First-principles data

## SrZnO2 in Pnma
r2SCAN+rVV10 results
energy separation to the next conduction band at the CBM: 1.64 eV
smallest separation ΔE_min to the next band for near-edge hole states: 0.00 eV
effective hole mass mh* along the direction of smallest mass: 0.82 m_e
largest principal effective mass of holes: 37.71 m_e
energy separation between the VBM and the opposite-spin valence band edge: 0.00 eV
splitting between the top two valence bands at the VBM: 0.01 eV

## O8Pb2Te3 in Cmcm, orthorhombic
r²SCAN results
V/N: 17.0 Å³/atom
experiment: volume 16.76 Å³/atom (293 K, diffraction)

## Ag3Pd6Sn in C2/m, monoclinic, spin-paired calculation
r²SCAN results
density: 11.20 g/cc
E_coh per atom: 3.88 eV per atom
N(EF): 0.365 per eV per atom

## Co2Nb4Te13 in C2/m, monoclinic
r2SCAN+rVV10 results
ΔHf: -0.36 eV per atom

## F6LiNb in R-3, rhombohedral
r2SCAN+rVV10 results
density: 3.60 g/cc
formation energy ΔEcp relative to the most competing phases: -81 meV/atom
E_coh per atom: 5.12 eV per atom

## Li3Sc(BO3)2 in P21/c
SCAN results
V/N: 9.5 Å³/atom
experiment: volume 9.69 Å³/atom (293 K, diffraction)

## quadruple perovskite Cu3O12V4Y
r²SCAN results
density: 5.79 g/cc
formation energy ΔEcp relative to the most competing phases: 59 meV/atom
E_coh per atom: 5.71 eV per atom
N(EF): 0.32 per eV per atom

## La2Hf2O7 in Cmc21
HSE results
V/N: 14.6 Å³/atom

## AgTiO(PO4) in Pna21
the study of doping limits (r2SCAN, against HSE06's band edges) results
E_CBM − E_pin for n-type doping: 1.98 eV
p-type doping limit above the VBM: 1.56 eV

## Al3Au2CuEr3 in P-62m, hexagonal
r²SCAN results
mean E_vac for a set of vacancies: 1.80 eV

## Cu2LaZn9 in I4_1/amd, tetragonal
r²SCAN results
ΔHf: -0.29 eV per atom

## LaNi3Zn2 in P6/mmm, hexagonal
RPBE results
RPBE ΔE_ads(*H): -0.82 eV